Simulation summary

crystal	symmetry	case	theory	volume per atom [A^3/atom]	experimental value
Ni<sub>2</sub>PF	R-3m, rhombohedral	-	DFT-PBEsol	10.8	-
hcp Sc	-	under 3 GPa pressure	DFT-PBE	23.4	Sc (P63/mmc) at ambient pressure: volume 24.81 Å³/atom (diffraction)
Ti<sub>2</sub>CN	Cmmm, orthorhombic	-	DFT-PBE	9.9	-
Pb3ZrTi2O9	Pmm2	+3% biaxial strain in the (010) plane	DFT-r2SCAN	14.1	-